{"compound": "Ge", "space_group": "P43212", "system": "+1.5% uniaxial strain along [110]", "method": "HSE06", "remark": "doubtful: the step to a band edge, which was taken from another method's bands, may not hold here", "calculated Eg [eV]": 0.6}
{"compound": "Ca2BeF6", "space_group": "Immm", "method": "PBE+D3(BJ)", "average volume per atom [Å³/atom]": 12}
{"compound": "ordered GeS0.75Se1.25", "space_group": "C2", "method": "LDA", "remark": "doubtful", "harmonic average of the effective mass of holes over crystal directions [m₀]": 0.410}
{"compound": "ZrGe2SiO8", "space_group": "Imm2", "system": "at 4 GPa", "method": "rSCAN", "harmonic average of the effective mass of holes over crystal directions [m₀]": 1.537}
{"compound": "ZrMgCSe", "space_group": "P3m1", "method": "PBEsol", "average volume per atom [Å³/atom]": 21}
{"compound": "ordered Ga0.75In0.25P", "space_group": "R3m", "method": "PBEsol", "D_calc [g cm⁻³]": 4.349, "average distance from each atom to its closest neighbor [Å]": 2.371, "cell parameter a [Å]": 3.919, "length of lattice vector c [Å]": 38.57, "mean distance between the indium site and the 4 closest atoms [Å]": 2.488}
{"compound": "SbGaSe2Te", "system": "isolated sheet", "method": "PBE", "cell parameter a [Å]": 3.959, "lattice constant b [Å]": 7.014, "average distance from each atom to its closest neighbor [Å]": 2.721, "vertical height h between the lowest and highest atoms [Å]": 6.943}
{"compound": "Pb3WS6", "space_group": "Fm-3m", "method": "PBE", "average volume per atom [Å³/atom]": 26}
{"compound": "Mn4Ir3RhSi4", "space_group": "Pm", "system": "-2.4% uniaxial strain along [010]", "method": "PET-OMat-S (machine-learned potential)", "strain energy per atom [meV per atom]": 4.674, "uniaxial stress (tension positive) [GPa]": -4.236}
{"compound": "WSeTe", "system": "sheet, +3% biaxial strain in its plane", "method": "PBE", "wavenumber of the lowest-lying optical phonon at the Brillouin zone centre (negative if imaginary) [cm⁻¹]": 133.7}
{"compound": "ordered Sn0.0625Ge0.1875Si0.75", "space_group": "Cm", "method": "PET-MAD-S 1.6 (machine-learned potential)", "enthalpy of formation [eV/atom]": 0.0}
{"compound": "Rh3Mo", "space_group": "Pm-3m", "system": "on the lattice of NbRh3", "method": "MACE-MPA-0 (machine-learned potential)", "GH [GPa]": 143.2, "isotropic Young's modulus in the Voigt–Reuss–Hill (VRH) scheme [GPa]": 356.2, "C11 [GPa]": 388.1, "C12 [GPa]": 153.6, "C44 [GPa]": 163.7, "VRH Poisson's ratio": 0.244}
{"compound": "MgCaO2", "space_group": "Imma", "method": "PBE", "average volume per atom [Å³/atom]": 12}
{"compound": "ordered W0.5Mo0.5Te2", "system": "isolated sheet", "method": "PBEsol", "harmonic average of the effective mass of holes over crystal directions [m₀]": 0.539}
{"compound": "GeMgO2", "space_group": "P2_1/m", "method": "PBEsol", "calculated Eg [eV]": 2.1}
{"compound": "Tl3AsSe3", "space_group": "R3m", "system": "at 2 GPa", "method": "MS2", "average volume per atom [Å³/atom]": 27, "experiment": "Tl3AsSe3 (R3m) at ambient pressure: volume 28.50 Å³/atom (diffraction)"}
{"compound": "InLiRb2Cl6", "space_group": "P4/mmm", "method": "PBEsol", "GH [GPa]": 11.43, "isotropic Young's modulus in the Voigt–Reuss–Hill (VRH) scheme [GPa]": 29.14, "C11 [GPa]": 59.73, "C12 [GPa]": 13.44, "C13 [GPa]": 10.08}
{"compound": "wurtzite InSb", "space_group": "P63mc", "method": "MACE-MPA-0 (machine-learned potential)", "average volume per atom [Å³/atom]": 36, "experiment": "InSb (F-43m): volume 33.85 Å³/atom (diffraction)"}
{"compound": "CrPb2N2", "space_group": "I4/mmm", "method": "LDA", "average DOS within approximately ±0.2 eV of the Fermi level [states/eV per atom]": 0.854, "maximum local spin moment [Bohr magnetons]": 0.000}
{"compound": "Cu2ZnSnS4", "space_group": "I-4", "system": "-0.75% uniaxial strain along [001]", "method": "SevenNet-0 (machine-learned potential)", "average volume per atom [Å³/atom]": 20, "experiment": "unstrained Cu2ZnSnS4 (I-4): volume 20.02 Å³/atom (293 K, diffraction)"}
{"compound": "Y3Si2Cl", "space_group": "P-3m1", "method": "PET-OMAD-S (machine-learned potential)", "remark": "without LO-TO splitting", "highest phonon wavenumber at q = 0 (without LO–TO splitting) [cm⁻¹]": 304}
{"compound": "PtPd2NiGe4", "space_group": "Pm", "method": "PET-OMat-S (machine-learned potential)", "wavenumber of the lowest-lying optical phonon at the Brillouin zone centre (negative if imaginary) [cm⁻¹]": 71.00}
{"compound": "RbGeI3", "space_group": "Pm-3m", "system": "at 1 GPa", "method": "CHGNet 0.3.0 (machine-learned potential)", "average volume per atom [Å³/atom]": 41, "experiment": "RbGeI3 (Pm-3m) at ambient pressure: volume 43.07 Å³/atom (diffraction)"}
{"compound": "LiTaO3", "space_group": "R-3", "system": "R3 order with 57% unlike pairs", "method": "MACE-MPA-0 (machine-learned potential)", "enthalpy of formation [eV/atom]": -2.7, "experiment": "LiTaO3 (hexagonal, R3c): formation enthalpy -2.9418 eV/atom (298 K)"}
{"compound": "TiTaCN", "space_group": "P3m1", "method": "PET-OMAD-S (machine-learned potential)", "average volume per atom [Å³/atom]": 11}
{"compound": "Pb3STe2", "space_group": "P-3m1", "method": "PBE", "C33 [GPa]": 62.21, "C44 [GPa]": 38.46, "VRH Poisson's ratio": 0.255, "longitudinal sound velocity vl (polycrystalline) [km/s]": 3.123, "polycrystalline transverse sound velocity [km/s]": 1.791, "Debye temperature (elastic) [K]": 185.8}
{"compound": "VSiCSn", "system": "isolated sheet", "method": "PW91", "remark": "not the ground state; doubtful", "workfunction [eV]": 4.4}
{"compound": "Ru13Cr4Tm2", "space_group": "R3m", "method": "PBE", "enthalpy of formation [eV/atom]": 0.0}
{"compound": "pyrochlore Sc2Si2O7", "space_group": "Fd-3m", "system": "at 6 GPa", "method": "rSCAN", "average volume per atom [Å³/atom]": 9, "experiment": "Sc2Si2O7 (C2/m) at ambient pressure: volume 11.47 Å³/atom (diffraction)"}
{"compound": "NiAs-type CrTe", "system": "-2.4% biaxial strain in the (11-20) plane", "method": "PBE", "average DOS within approximately ±0.2 eV of the Fermi level [states/eV per atom]": 0.687, "spin polarisation near the Fermi level [%]": 37.87, "maximum local spin moment [Bohr magnetons]": 3.064, "experiment": "unstrained CrTe (NiAs type, P63/mmc): ordered moment 2.45 μB (for Cr)"}
{"compound": "Bi2Sb2Se3Te3", "space_group": "Pm", "system": "+1.5% shear strain between [100] and [010]", "method": "PBE+D3(BJ)", "average distance from each atom to its closest neighbor [Å]": 2.942, "shortest center-to-vertex distance in the Te coordination polyhedron [Å]": 2.972, "d_max from Te to its first coordination shell [Å]": 3.217}
{"compound": "RbSb2", "space_group": "C2/m", "method": "LDA", "average volume per atom [Å³/atom]": 38}